DFT results

crystal & symmetry & system & theory & remark & result & experiment \\
\hline
Mg$_2$Pd$_4$In$_3$ & P-3m1, #164 & Pd-site Ni (14-fold site), 1 in 16 & DFT (r2SCAN) & - & lattice constant a 4.548 Å; c-axis length 8.729 Å; avg. dopant–NN distance (14 neighbors) 3.015 Å; ΔV/V (per-atom volumes) -0.453 % & - \\
Cu$_9$Zn$_2$Ge & P4/mmm, #123 & neutral B at an interstitial site, 48-atom cell & DFT (r2SCAN) & - & maximum host-atom displacement Δr$_{max}$ 0.206 Å & - \\
Zr$_5$FeSb$_3$ & P6$_3$/mcm, #193 & Sb-site Pb, 1 in 12 & hybrid DFT (HSE06) & doubtful: it includes the strain energy of another functional's geometry & substitution energy E$_{sub}$ 1.50 eV & - \\
Ag$_2$ZnAsS$_4$ & I-4, #82 & As-site Ge, 1 in 4 & r²SCAN-L & doubtful: the cells may differ in a second way, such as a distortion that only some of them made, so their differences needn't come from the stated change & density of states within about 0.4 eV of the Fermi energy 0.181 states/eV per atom & - \\
Ti$_3$Ir$_4$In & P4/mmm, #123 & In-site Hg, 1 in 4 & r²SCAN+SOC & - & density of states within about 0.4 eV of the Fermi energy 0.568 states/eV per atom & - \\
MnB3 & C2/m & - & DFT (r2SCAN) & - & net magnetic moment μ 0.38 μB/atom & - \\
Y$_2$PtIn & P4/mmm, #123 & - & PET-OMat-S (machine-learned potential) & - & average volume per atom 24.1 Å^3/atom & - \\
PbCd3Se2Te2 & Cm & Sb substituting for Te (next to 4 Cd), 1 in 8 & DFT (r2SCAN) & - & lattice constant a 16.28 Å; lattice parameter b 4.432 Å; c-axis length 7.726 Å; avg. dopant–NN distance (4 neighbors) 2.827 Å; ΔV/V (per-atom volumes) -0.741 % & - \\
ZrS$_2$IBr & P-1, #2 & - & rev-vdW-DF2 & - & calculated minimum direct band gap 1.366 eV & - \\
Sc$_4$HfNi$_5$ & P4/mmm, #123 & (101) surface, 9.2 Å film & MACE-MPA-0 (machine-learned potential) & - & E$_{surf}$ 1.65 J/m² & - \\
CaTi2O4-type MgAl$_2$O$_4$ & - & - & DSH & - & calculated maximum gap around the Fermi energy 9.033 eV; calculated energy gap between occupied and unoccupied states 9.033 eV & - \\
PdPt2Sb2 & R-3m & (10-11) surface, 10.3 Å film & hybrid DFT (HSE06) & doubtful & density of states within about 0.2 eV of the Fermi energy 0.304 states/eV per atom & - \\
BaLaNO & Pca2$_1$, #29 & - & r²SCAN+rVV10 & doubtful: it relaxed to a cell whose proportions differ from the given one's by over 8% & calculated electronic band gap 1.33 eV & - \\
Hf$_2$WGa$_2$ & P4/mbm, #127 & neutral W-on-Hf antisite defect, 30-atom cell & DFT (LDA) & - & density of states within about 0.4 eV of the Fermi energy 0.506 states/eV per atom & - \\
Bi$_2$Si$_3$O$_9$ & P6$_3$/m, #176 & Bi-site vanadium, 1 in 4 & DFT (PBEsol) & doubtful & calculated maximum gap around the Fermi energy 1.777 eV & - \\
K$_5$CoPoO$_2$ & P4/mmm, #123 & - & DFT (r2SCAN) & - & largest single-site spin moment (m$_{max}$) 1.754 μB & - \\
ordered In$_{0.4}$Al$_{0.6}$P$_{0.4}$As$_{0.6}$ & C2, #5 & - & HISS & - & calculated electronic band gap 2.38 eV & - \\
ScURe$_4$ & P6$_3$mc, #186 & - & hybrid DFT (HSE06) & - & net magnetic moment μ 0.27 μB/atom & - \\
Y$_6$C$_3$Br$_4$Cl$_2$ & P-1, #2 & - & rev-vdW-DF2 & - & average volume per atom 23.0 Å^3/atom & - \\
Pd3In2As & Cmc21 & - & DFT (PBEsol) & - & average volume per atom 18.4 Å^3/atom & - \\
B1 CdSe & - & Cd-site Mn, 1 in 16 & DFT (PBEsol) & - & lattice constant a 5.621 Å; avg. dopant–NN distance (6 neighbors) 2.680 Å; ΔV/V (per-atom volumes) -1.052 % & - \\
In3Al2P5 & C2/m & (010) surface, 7.5 Å film & HSE12+SOC & - & calculated electronic band gap 0.00 eV & In3Al2P5 (alloy, P63mc): band gap = 2.23 eV (nanostructure, 300 K, photoluminescence) \\
Sc$_2$Ni$_{12}$P$_7$ & P-6, #174 & neutral P-on-Sc antisite defect (15-fold site), 42-atom cell, from the pure elements & hybrid DFT (HSE06) & doubtful: it includes the strain energy of another functional's geometry & ΔE$_f$ 5.07 eV & - \\
SnGeIn4Se8 & R3m & neutral Sn-on-In antisite (6-fold site), 28-atom cell, from the pure elements & DFT (PBEsol) & - & ΔE$_f$ 0.31 eV & - \\
CsBC$_2$F$_8$ & P2$_1$/m, #11 & (010) surface, 7.5 Å film & AM05 & - & electron affinity (EA) 0.60 eV & - \\
ordered Sn$_{0.25}$Ge$_{0.6875}$Si$_{0.0625}$ & P3m1, #156 & Sn-site Sb (site 3 of 4), 1 in 12 & DFT (r2SCAN) & - & lattice constant a 4.154 Å; c-axis length 27.51 Å; avg. dopant–NN distance (4 neighbors) 2.653 Å; ΔV/V (per-atom volumes) 0.327 % & - \\
K2Pd2CoS4 & Fmmm & - & DFT (PBEsol) & - & average volume per atom 22.1 Å^3/atom & - \\
BaLaNi$_2$As$_2$ & P-3m1, #164 & - & DFT (PBEsol) & - & enthalpy of formation -0.93 eV/atom & - \\
La$_2$ScAlO$_6$ & P2$_1$/c, #14 & - & HLE16 & - & calculated maximum gap around the Fermi energy 1.937 eV; calculated energy gap between occupied and unoccupied states 1.937 eV & - \\
Ga$_3$P$_2$As & C2/m, #12 & (001) surface, 10.0 Å film & DFT (r2SCAN) & - & work function 4.50 eV & - \\
Au$_5$CuBi$_4$ & - & slab cut parallel to the (110) plane, about 12 Å thick, with As for the outermost Bi & DFT (r2SCAN) & - & calculated electronic band gap 0.00 eV & - \\
Ta$_3$V$_2$S$_8$ & C2/m, #12 & - & DFT (r2SCAN) & - & enthalpy of formation -1.18 eV/atom & - \\